Simulation summary

Calculations on Mg5Pd6Bi in P4/mmm with r²SCAN yield a formation energy of -0.62 eV per atom.
Calculations on Bi2Cd3OF10 in C2, #5 with r2SCAN+rVV10 yield a formation energy of -2.44 eV per atom.
With HSE06, we obtain for rhombohedral LaFeO3 a formation energy of -2.73 eV per atom. Measurements on LaFeO3 (Pnma) find a formation enthalpy of -1351 kJ/mol, or -2.801 eV/atom (compiled experimental thermochemistry).
With r2SCAN+rVV10, we obtain for YScRh2Te2 in Pmn2_1, #31 a formation energy of -1.03 eV per atom.
With r2SCAN+rVV10, we obtain for BaAg2SnS4 in I222, #23 a formation energy of -0.93 eV per atom.
With r²SCAN, we obtain for Hg2Nb8N7 in P-3m1 a formation energy of -1.03 eV per atom.
Calculations on Ti9Fe4Ir3Bi2 in Imm2 with r²SCAN yield a formation energy of -0.46 eV per atom.
With r2SCANh, we obtain for Ca8PtGe15O40 in P2, #3 a formation energy of -2.24 eV per atom.
Calculations on ThScBi in I4/mmm with r2SCAN+rVV10 yield a formation energy of -0.58 eV per atom.
Calculations on Mg3NiSbTe2 in R3m, #160 with r2SCAN+rVV10 yield a formation energy of -0.70 eV per atom.
With r2SCANh, we obtain for Ba23SnMo8O48 in P1, #1 a formation energy of -2.75 eV per atom.
Calculations on Cu2Hg3BeAl2Te8 in P-4 with r2SCAN+rVV10 yield a formation energy of -0.30 eV per atom.
Calculations on LaZn3AlTi3O12 in R-3, #148 with r²SCAN yield a formation energy of -2.87 eV per atom.
With r²SCAN, we obtain for ScWC2 in P63/mmc a formation energy of -0.46 eV per atom.
With r²SCAN, we obtain for CuPN2 in I-42d a formation energy of -0.27 eV per atom.
Calculations on Ti4N3 in I4_132, #214 with r²SCAN yield a formation energy of -1.75 eV per atom.
With r²SCAN, we obtain for Cu2GaAlTe4 in I-4, #82 a formation energy of -0.38 eV per atom.
Calculations on MgMn2P2 in P-3m1, #164 with r²SCAN yield a formation energy of -0.66 eV per atom.
With r²SCAN, we obtain for Pt2ZnAl in I4/mmm, #139 a formation energy of -0.85 eV per atom.
With r2SCAN+rVV10, we obtain for CaMn(BO3)2 in R-3, #148 a formation energy of -2.69 eV per atom.
Calculations on Fe3Pd5 in Cmmm with r²SCAN yield a formation energy of -0.13 eV per atom.
With r²SCAN, we obtain for ScTiN2 in R-3m, #166 a formation energy of -2.07 eV per atom.
With r2SCAN+U, we obtain for GeV2MoO10 in P2_1, #4 a formation energy of -2.08 eV per atom.
Calculations on Ti4Au4N3 in R-3m, #166 with r²SCAN yield a formation energy of -1.17 eV per atom.
With r²SCAN, we obtain for InAl3N4 in I-42m a formation energy of -1.19 eV per atom.
With r²SCAN, we obtain for AlO2H in P6_3/mmc, #194 a formation energy of -2.46 eV per atom. Measurements on AlO2H (boehmite, Cmcm) find a formation enthalpy of -994 kJ/mol (298 K).
Calculations on In2Cr3O12 in P2_13, #198 with r²SCAN yield a formation energy of -1.78 eV per atom.
Calculations on Cd14TiTe16 in P-42m, #111 with r2SCAN+rVV10 yield a formation energy of -0.51 eV per atom.
Calculations on Ba5BeB2N6 in P4/mmm with r2SCAN+rVV10 yield a formation energy of -1.13 eV per atom.
With r2SCANh, we obtain for Ca16La7Sb8AsO48 in P1, #1 a formation energy of -2.77 eV per atom.
With r²SCAN, we obtain for Y2Pd in I4/mcm a formation energy of -0.56 eV per atom.
With r2SCAN+rVV10, we obtain for Ni2GaSn in P2_1, #4 a formation energy of -0.19 eV per atom.